SrPt3Ga4 (P4/mmm)
functional: N12
atomic volume: 18.8 Å³ per atom

cubic Ba2 O6 Sn1 Zr1 (Fm-3m, cubic)
functional: LAK
calculated energy band gap: 5.04 eV
measured: BaZr0.5Sn0.5O3 (alloy, Pm-3m): band gap = 4.2 eV (UV-vis diffuse reflectance at room temperature)